A defect pair of an yttrium-for-aluminum substitution and an oxygen monovacancy in α-aluminum oxide (space group R-3c, rhombohedral) was studied in PBE0, where its (+1/+2) thermodynamic transition level above the valence band edge equals 3.73 eV, its (0/+1) thermodynamic transition level above the valence band edge equals 4.68 eV, its (-1/0) thermodynamic transition level above the valence band edge equals 7.31 eV and its (-2/-1) thermodynamic transition level above the valence band edge equals 8.23 eV.
Within HSE06, a native cadmium interstitial in wurtzite cadmium telluride (remark: further charges may be stable) is found to have a (+1/+2) thermodynamic transition level above the valence band edge of 0.85 eV, a (+1/+2) thermodynamic transition level below the conduction band edge of 0.77 eV, a (0/+1) thermodynamic transition level above the valence band edge of 1.26 eV and a (0/+1) thermodynamic transition level below the conduction band edge of 0.35 eV.
O vacancy in Sr4Bi2O (space group I4/mmm) was studied in DD-RSH-CAM (remark: further charges may be stable; By its imaginary polar vibration the perfect crystal would distort at 0 K, and these numbers are for the undistorted form), where its (+1/+2) thermodynamic transition level above the valence band edge equals 0.03 eV, its (+1/+2) thermodynamic transition level below the conduction band edge equals 1.49 eV, its (0/+1) thermodynamic transition level above the valence band edge equals 1.23 eV and its (0/+1) thermodynamic transition level below the conduction band edge equals 0.29 eV.
The (010) surface of Cs2Li2GeO4 (space group P-1) (ending in CsO over Li, from the bulk band edges) was studied in HSE06, where its ionisation energy equals 4.15 eV.
Within r2SCAN+rVV10, zincblende cadmium selenide is found to have an average volume per atom of 28.4 Å3/atom. In the lab, CdSe (P63mc) shows a volume of 28.05 Å³/atom (diffraction).
Within r2SCAN with HSE06 band edges, a fluorine-for-oxygen substitution in monoclinic Ge(SO3)2 (space group P2_1/c, monoclinic) (site 4e at 0.3 0.72 0.59) is found to have a (0/+1) thermodynamic transition level above the valence band edge of 2.39 eV, a (0/+1) thermodynamic transition level below the conduction band edge of 2.68 eV, a (-1/0) thermodynamic transition level above the valence band edge of 4.23 eV and a (-1/0) thermodynamic transition level below the conduction band edge of 0.84 eV.
The (100) surface of Ca2PO3N (space group Pnma) (ending in O over Ca, from the bulk band edges) was studied in HSE06, where its electron affinity χ equals -0.93 eV.
Within r2SCAN, the (01-12) rhombohedral zinc hexafluorogermanate surface (space group R-3, rhombohedral) (top layer F, then 2 F) is found to have a Δz of surface F (positive away from the slab center) of 0.06 Å.
Within r2SCAN, the (0 0 1) tetragonal germanium surface (space group P4_32_12, tetragonal) (top layer Ge, then Ge) is found to have a calculated energy gap at the surface of 0.30 eV.
The (101) surface of Ca5Ga3 (space group I4/mcm) (ending in Ca over Ga, Ca, Ga, Ca and Ca and, on the other side, ending in Ga over Ca and Ca) was studied in r2SCAN, where its γ_avg equals 0.78 J/m2 and its average of the principal surface stresses (mean of both faces, tension positive) equals 0.0 N/m.
the (0 1 0) orthorhombic AuV2S4 surface (space group Imm2, orthorhombic) (top layer half a plane of Au, then 2 S) was studied in r2SCAN, where its WF equals 4.94 eV.
A fluorine monovacancy in monoclinic KLYF (space group P2_1/c, monoclinic) (site 4e at 0.04 0.51 0.82) was studied in DD-RSH-CAM, where its (0/+1) thermodynamic transition level above the valence band edge equals 10.63 eV, its (0/+1) thermodynamic transition level below the conduction band edge equals 3.06 eV, its (-1/0) thermodynamic transition level above the valence band edge equals 11.88 eV and its (-1/0) thermodynamic transition level below the conduction band edge equals 1.81 eV.
The (10-11) surface of Ni3Ir2 (space group R-3m) (ending in half a plane of Ni over Ni and Ir) was studied in r2SCAN, where its surface energy per unit area equals 2.60 J/m2.
Within r2SCAN, the (2 0 -1) monoclinic GaAl3N4 surface (space group Cm, monoclinic) (top layer Al, then N, N and Al and, on the other side, top layer Ga, then N) is found to have a γ_avg of 3.31 J/m2 and an average of the principal surface stresses (mean of both faces, tension positive) of -0.1 N/m.
Within r2SCAN with HSE06 band edges, O on P's site in LaZnPO (space group P4/nmm) (in the growth that favours it most) is found to have an energy of defect formation with the Fermi level at the gap centre of 1.74 eV.
Within r2SCAN with HSE06 band edges, As vacancy in MgGa2SiAs4 (space group I-42m) is found to have a (0/+1) thermodynamic transition level above the valence band edge of 0.85 eV, a (0/+1) thermodynamic transition level below the conduction band edge of 0.70 eV, a (-1/0) thermodynamic transition level above the valence band edge of 0.92 eV, a (-1/0) thermodynamic transition level below the conduction band edge of 0.63 eV, a (-2/-1) thermodynamic transition level above the valence band edge of 1.49 eV and a (-2/-1) thermodynamic transition level below the conduction band edge of 0.06 eV.
Hydrogen at an interstitial site in monoclinic YAl7N8 (space group Cm, monoclinic) (in the growth that favours it most) was studied in r2SCAN with HSE06 band edges, where its energy of defect formation with the Fermi level at the gap centre equals 1.18 eV.
A nitrogen-for-selenium substitution in monoclinic Mg2Cd2Te3Se (space group C2, monoclinic) (in the growth that favours it most) was studied in r2SCAN+rVV10 with HSE06 band edges (remark: further charges may be stable), where its charge-state 0 formation energy (E_F at the VB maximum) equals 2.54 eV and its charge-state -1 formation energy (E_F at the VB maximum) equals 2.87 eV.
Within r2SCAN+rVV10, a configurationally random alloy of PtxHf1−xSe2 (x = 0.952) (space group P-3m1, trigonal) is found to have an average volume per atom of 21.8 Å3/atom.
the (0 0 1) orthorhombic SrCo2GeN surface (space group Cmcm, orthorhombic) (top layer Co, then N) was studied in r2SCAN, where its WF equals 4.55 eV.
the (1 1 1) cubic La3GaO surface (space group Pm-3m, cubic) (top layer La3Ga, then O) was studied in r2SCAN+rVV10, where its WF equals 3.22 eV.
A sulfur-on-oxygen antisite defect in hexagonal La3CoWO6S3 (space group P6_3/m, hexagonal) (in the growth that favours it most) was studied in r2SCAN with HSE06 band edges, where its charge-state 0 formation energy (E_F at the VB maximum) equals 1.69 eV.
the (1 0 0) monoclinic Cs3SmP2S8 surface (space group P2_1/c, monoclinic) (top layer Cs, then S) was studied in r2SCAN+rVV10, where its surface energy per unit area equals 0.22 J/m2.
Within r2SCAN with HSE06 band edges, a lanthanum-for-strontium substitution in tetragonal SrCuSeF (space group P4/nmm, tetragonal) (in the growth that favours it most) (remark: further charges may be stable) is found to have a charge-state +1 formation energy (E_F at the VB maximum) of -0.31 eV.
A lead-for-bismuth substitution in rhombohedral Bi6WO12 (space group R-3, rhombohedral) (in the growth that favours it most) was studied in r2SCAN+rVV10 with HSE06 band edges, where its charge-state +1 formation energy (E_F at the VB maximum) equals -0.30 eV, its charge-state 0 formation energy (E_F at the VB maximum) equals 0.98 eV and its charge-state -1 formation energy (E_F at the VB maximum) equals 1.73 eV.
Within r2SCAN, an isolated Sn solute atom in hexagonal Ni2HfSb (space group P6_3/mmc, hexagonal) (remark: it replaces Sb; with a chemical potential of -0.44 eV for the replaced atom) is found to have a dissolution energy from the elemental solute of -0.28 eV.
Al on Mg's site in MgSiP2 (space group Pna21) (in the growth that favours it most) was studied in r2SCAN with HSE06 band edges, where its energy of defect formation with the Fermi level at the gap centre equals 0.27 eV.
Within r2SCAN, the (0 0 1) orthorhombic Mg6Ge2Si surface (space group Immm, orthorhombic) (top layer Mg2Ge, then Mg2Si) is found to have a direction-averaged surface stress (tensile positive) of 0.4 N/m.
A lithium-for-calcium substitution in monoclinic SrCa4O5 (space group C2/m, monoclinic) (site 4i at 0.4 0 0.6, in the growth that favours it most) was studied in r2SCAN with HSE06 band edges, where its charge-state +2 formation energy (E_F at the VB maximum) equals 1.50 eV, its charge-state 0 formation energy (E_F at the VB maximum) equals 1.63 eV and its charge-state -1 formation energy (E_F at the VB maximum) equals 2.52 eV.
Co and Sn on each other's sites in CoSn3 (space group I41/acd) (charge: 0) was studied in r2SCAN, where its site-exchange energy for two neighboring atoms equals 2.13 eV.
Within r2SCAN+rVV10 with HSE06 band edges, a lithium-for-zinc substitution in monoclinic Hg2ZnTe3 (space group Cc, monoclinic) (in the growth that favours it most) is found to have a charge-state 0 formation energy (E_F at the VB maximum) of 0.59 eV and a charge-state -1 formation energy (E_F at the VB maximum) of 0.61 eV.
Within r2SCAN with HSE06 band edges, a nitrogen-for-oxygen substitution in triclinic Sc11Nb3O24 (space group P1, triclinic) (site 1a at 0.59 0.66 0.62) is found to have a ZPL (e⁻ capture at q = 0) of 3.21 eV, a lattice reorganization energy λ (e⁻ capture, initial q = 0) of 1.33 eV, an average phonon energy ⟨ħω⟩ for electron trapping at a defect of charge 0 of 59 meV, a lower-bound estimate of the Huang–Rhys parameter S for electron trapping in charge state 0 of 22.8, a classical energy barrier to non-radiative electron capture by the defect in charge state 0 of 0.66 eV and a free-to-bound emission peak (radiative electron capture, initial q = 0) of 1.88 eV.